Calculated properties

A sheet of VSe2 (+1.6% biaxial strain in its plane) was studied in PBE (remark: not the ground state), where its net moment equals 0.25 μB/atom.
C15 YIr₂ (Fd3̄m, #227) ((001) plane strained biaxially by -1%) was studied in PET-MAD-S 1.6 (machine-learned potential), where its energy relative to the unstrained cell equals 2.590 meV/atom and its mean in-plane stress, positive in tension equals -2.325 GPa.
Within PBEsol, ordered Hf₀.₄Ti₀.₆N (C2/m, #12) ((001) plane strained biaxially by +2%) (remark: doubtful: the average over energy may be far from the value at the Fermi level itself, and can even change the other way) is found to have a density of states within about 0.2 eV of the Fermi level of 0.404 states/eV per atom.
SrCaZr₂O₆ (Cmmm, #65) (constrained to the BaCaZr₂O₆ lattice) was studied in r2SCAN, where its hole mass (harmonic mean over directions) equals 1.305 m_e.
CsCl-type nickel monoaluminide was studied in LDA, where its volume equals 11.2 Å³/atom. Measurements on it find a volume of 11.96 Å³/atom (diffraction).
Sc2O3 (R-3m) was studied in PBEsol, where its density equals 2.142 g/cm³, its mean distance to the nearest neighbour equals 1.897 Å, its lattice constant a equals 6.345 Å, its lattice constant c equals 9.199 Å and its mean distance from the Sc site to its 3 nearest neighbours equals 1.897 Å. When Sc2O3 (Ia-3) is measured, the density is 3.864 g/cm³ (powder, given as specific gravity).
Within LDA, TiAuCu₂ (P4/mmm, #123) ((001) plane strained biaxially by -3%) is found to have a net moment of 0.00 μB/atom.
wurtzite indium nitride (P6₃mc, #186) (+1.5% [11̄00] uniaxial strain) was studied in vdW-DF-cx (remark: without LO-TO splitting), where its top optical phonon equals 552 cm-1. Measurements on InN (F-43m) find a highest zone-centre phonon of 457 cm⁻¹ (film, Raman scattering).
InGaAl2O6 (R3) (-3% biaxial strain in the (10-10) plane) was studied in PBE (remark: doubtful), where its hole mass (harmonic mean over directions) equals 1.706 m_e.
HfSnO₄ (P2₁/c, #14) (+3% [001] uniaxial strain) was studied in PBEsol, where its theoretical smallest direct gap equals 2.466 eV.
Sn₂SO₃ (R3̄m, #166) was studied in PBEsol, where its energy of formation equals -1.23 eV/atom.
Within r2SCAN, a sheet of WSSe (remark: without LO-TO splitting) is found to have a top optical phonon of 419 cm-1.
ZrWN2 (P-6m2) was studied in PET-OMAD-S (machine-learned potential), where its volume equals 10.8 Å³/atom.
Within PBEsol, TaGe₂Sb (R3m, #160) is found to have a density of states within about 0.2 eV of the Fermi level of 0.552 states/eV per atom and a mean Fermi velocity of 3.836 10⁵ m/s.
Within PET-OMat-S (machine-learned potential), β-manganese dioxide (P4₂/mnm, #136) is found to have a volume of 9.8 Å³/atom. Experiment gives it a volume of 9.25 Å³/atom (diffraction).
Within PBE+D3, Ge2SiN4 (Cc) (-1.5% biaxial strain in the (001) plane) is found to have a mean electron mass of 0.31 m_e.
CoPdNi2Ge4 (Pm) (+1.5% uniaxial strain along [100]) was studied in PBEsol, where its volume equals 13.7 Å³/atom.
Within PBE0@PBE, Ag2Na2Cl3Br (Pmm2) (+0.8% biaxial strain in the (001) plane) is found to have a theoretical smallest direct gap of 4.465 eV.
Within PET-MAD-S 1.6 (machine-learned potential), ferroelectric orthorhombic hafnium oxide is found to have a volume of 11.1 Å³/atom. As measured, HfO2 (P21/c) has a volume of 11.53 Å³/atom (diffraction).
Within BLYP, Sc₃BSn (Pm3̄m, #221) (remark: without LO-TO splitting) is found to have a top optical phonon of 442 cm-1.
wurtzite Si₀.₅Ge₀.₅ (P6₃mc, #186) was studied in LDA (remark: without LO-TO splitting), where its top optical phonon equals 413 cm-1. Experiment gives Si0.5Ge0.5 (diamond-type random alloy, Fd-3m) a highest zone-centre phonon of 490 cm⁻¹ (film, 300 K, Raman scattering).
Within PBEsol, α-germanium telluride (pressure: 1 GPa) is found to have a volume of 26.6 Å³/atom. Experimentally, GeTe (Fm-3m) at ambient pressure has a volume of 27.16 Å³/atom (diffraction).
ZrS2 (P-3m1) was studied in LDA (remark: without LO-TO splitting), where its top optical phonon equals 329 cm-1. Experiment gives ZrS2 (P-3m1) a highest zone-centre phonon of 335 cm⁻¹ (Raman at room temperature).
Ga₂AlPAs₂ (Cm, #8) ((001) plane strained biaxially by -1%) was studied in SCAN, where its theoretical band gap equals 1.61 eV.